Calculated properties

Crystal, Symmetry, Method, Remark, Formation energy [eV/atom], measured
Sn3Si5, I-42m, HSE06 hybrid DFT, -, 0.1, -
Sc2In2YN5, R3m, DFT-LDA, doubtful: it includes the strain energy of another functional's geometry, -1.3, -
RbKAuP, P21/m, DFT (PBEsol), -, -0.5, -
ScZnNiIn, F-43m, DFT (PBEsol), -, -0.4, -
TaPt, P4/nmm, SCAN, doubtful: it includes the strain energy of another functional's geometry, -0.8, -
RbLiCdS2, I-4m2, DFT-LDA, -, -1.2, -
KNaIn2Si2, P4mm, r2SCAN meta-GGA, -, 0.0, -
YCuAu2, I4/mmm, HSE06 hybrid DFT, -, -0.5, -
SiSn, Cm, DFT-LDA, doubtful: it includes the strain energy of another functional's geometry, 0.3, -
Na7LiS4, Pm, r2SCAN+D3(BJ)-ATM, -, -1.3, -
CaAuAgIn, F-43m, DFT (PBEsol), -, -0.5, -
HfZr2C, C2/c, HSE06 hybrid DFT, -, -0.5, -
Ta3C2, P4/mbm, AM05, -, -0.2, -
TaRhNi, P63/mmc, SCAN+rVV10, -, -0.5, -
LaYS2, R3m, r2SCAN meta-GGA, -, -2.3, -
LaAg3In2, Cmmm, SOGGA, -, -0.3, -
Ca2CuO2F2, I4/mmm, DFT (PBEsol), -, -2.6, -
Hf2GaN, P63/mmc, MS1, -, -1.2, -
Mg6Te5S, P31m, TPSS, doubtful: it includes the strain energy of another functional's geometry, -1.0, -
KAg3TiSe4, P-43m, r2SCAN+D3(BJ)-ATM, -, -0.8, -
SnMoS4, Cm, optPBE-vdW, -, -0.5, -
Ta3NbV2C6, P3m1, TPSS, -, -0.6, -
Y2Si2O7, P21/m, DFT (PBEsol), -, -3.3, -
Na2Cu2ZrTe4, C2/m, r2SCAN meta-GGA, -, -0.8, -
B33 HfNi, Cmcm, r2SCAN-L, doubtful: it includes the strain energy of another functional's geometry, -0.5, formation enthalpy -96.7 kJ/mol (by direct synthesis calorimetry)
Ti2MoCu, Fm-3m, PET-OMat-S (machine-learned potential), -, -0.1, -
Mo3W5, Pmm2, HSE06 hybrid DFT, -, 0.1, -
In3Ga2P2Sb3, C2, WC, doubtful: it includes the strain energy of another functional's geometry, -0.1, -
NaIrSSe, R3m, DFT (PBEsol), -, -0.6, -
Sc3CoAl3SiGe, P-6, DFT (PBEsol), -, -0.8, -
Ca3Zn3S4Te2, P3m1, TPSS, doubtful: it includes the strain energy of another functional's geometry, -1.0, -
SnPbGe2, Pmc21, DFT (PBEsol), -, 0.2, -